{"formula": "cubic DyLiPd₄", "sg": "F4̄3m", "xc": "PBEsol", "average volume per atom [Å³/atom]": 17.2}
{"formula": "monoclinic CoO₆Ta₂", "sg": "C2/m", "case": "(001) plane strained biaxially by -0.8%", "xc": "CHGNet 0.3.0 (machine-learned potential)", "average volume per atom [Å³/atom]": 12.5, "expt.": "unstrained CoO6Ta2 (P42/mnm): volume = 11.43 Å³/atom (diffraction)"}
{"formula": "rhombohedral AlGaSb₂", "sg": "R3m", "xc": "revPBE", "average volume per atom [Å³/atom]": 30.6}
{"formula": "tetragonal Cu₄KS₃", "sg": "P4/mmm", "xc": "MACE-MPA-0 (machine-learned potential)", "average volume per atom [Å³/atom]": 17.9}